Calculated properties

OV⁰ in 3C-SiC with side C+C+C at (−1.5, −1.5, +1)% strain by ΔSCF r²SCAN => ZPL energy 1.138 eV
tetragonal AlZn2Zr (P4/mmm, no. 123) by r²SCAN => B_0 110 GPa
Si: the Si(001) surface with 2 F and 2 O added, structure d2c30b by our DFT code (PBEsol) => energy referenced to the starting point -1.00 eV
Cr³⁺-doped Cs2LiYF6 at 8 GPa by VASP and PySCF (embedded CASSCF) => E(²E) 2.439 eV, ⁴T_2 Stokes shift 0.356 eV, emission energy 1.477 eV
Sn in Al20Ga26B2N48 at −1.5% strain by our DFT code (r²SCAN, Freysoldt) => depth of the (+/−) level -0.346 eV, U value of the defect 0.782 eV
threefold vacancy in HfO2, 4.9 nm on 3.3 nm of SiO2 by VASP (HSE06 single points, Freysoldt) => E_b 0.000 eV, memory window 4.80 V, common logarithm of the retention lifetime in seconds 7.39, base-10 logarithm of the erase time t_erase in s 0.0203
monoclinic Er3Sm2Na3Cl18 (Pm, no. 6) by r²SCAN+rVV10 (remark: 4f levels left out) => calculated band gap 4.00 eV
tetragonal MnCuAs (P4/nmm), (111) surface by learned potential, on a structure that it relaxed and DFT didn't => hydrogen adatom adsorption energy E_ad predicted by an ML potential on its own relaxed structure -0.42 eV, CH3 adsorption energy from relaxation with a machine-learned potential 0.67 eV, ΔE_ads(H) − ΔE_ads(CH3) (MLIP energies, MLIP-relaxed geometry) -1.09 eV
monoclinic CuF2 by r²SCAN => ΔE_f -1.83 eV per atom; vs lab value: formation enthalpy -126.9 kcal/mol (298 K)
WS2 doped to 10^20.7 cm⁻³ with niobium and grown at 900 °C with the anion chemical potential a fraction 0.8 of the way from the anion-poor to the anion-rich limit by VASP (PBEsol) (remark: an upper limit) => log10 of the compensating charge concentration in cm⁻³ 12
tetragonal BeTlF5 (I-4, no. 82) by r²SCAN+rVV10 => magnetization M 0.00 μB per atom
12R-PbI2 by HSE06+D3 => volume 40.4 A^3/atom; vs lab value: volume 41.84 Å³/atom (diffraction)
ZrO2: monoclinic ZrO2 with 1 Cl, 1 Nb and 1 O added, and 1 Zr removed, structure e8fcc4 by our DFT code (PBEsol) => energy referenced to the starting point -0.38 eV
PtPb (P63/mmc) by GGA-PBE => mass density 14.45 g cm⁻³, E_compound − E_competing phases -60 meV per atom, E_coh per atom 4.46 eV per atom, total DOS at the Fermi energy 0.54 per eV per atom
HfO2: polar orthorhombic HfO2 with 1 O, 1 Si, 1 Y and 1 H added, and 2 Hf removed, in charge state −2, structure deeffa by our DFT code (PBEsol) => energy referenced to the starting point -0.53 eV
orthorhombic Hf2ON2 (Iba2, no. 45), Sc_{Hf} by r²SCAN => width of the acceptor-related luminescence band at room temperature 0.42 eV, defect Huang-Rhys factor S 8.0